Simulation summary

PBE run on Ba2SrZr3O9 in P-3m1 finished: theoretical largest spacing between adjacent energy levels near the Fermi level = 3.170 eV, theoretical HOMO-LUMO energy gap ΔE_HL = 3.170 eV
PBE+D4 run on HgZnO2 in Cmmm, (110) surface, 18.3 Å film (remark: doubtful: it includes the strain energy of another functional's geometry) finished: γ_surf = 0.4 J m-2
vdW-DF-cx run on triclinic CsS4Sb2 in P-1, neutral Cs vacancy defect (VCs), periodic cell with 28 atoms finished: theoretical largest spacing between adjacent energy levels near the Fermi level = 1.143 eV, theoretical HOMO-LUMO energy gap ΔE_HL = 0.256 eV; vs experiment: undoped CsS4Sb2 (P-1): optical gap 2.05 eV (at an unstated temperature)
rev-vdW-DF2 run on monoclinic Ge2SSe in P2_1/m, sheet, 1-layer-thick film finished: electron affinity (EA) = 3.5 eV
PBEsol run on monoclinic CGe7 in Cm, Ge-site Al (AlGe) (site 6 of 7), Al doping level: 7.14% finished: unit-cell parameter a = 12.76 angstrom, unit cell dimension b = 3.715 angstrom, cell length c = 6.790 angstrom, ⟨d⟩ from the doped site to its 4 NNs = 2.490 angstrom, change in average atomic volume = 0.013 %
PBE run on trigonal Al3Cu2 in P-3m1, (10-10)-oriented surface, 10.8 Å thick layer finished: workfunction = 4.5 eV
PBE+D3(BJ) run on monoclinic OSb2Te2 in C2/m, sheet, 1-layer-thick film finished: energy of cleavage = 0.6 J m-2
PBEsol run on monoclinic In2O3 in C2/m finished: minimum atomic pair distance r_min = 2.055 angstrom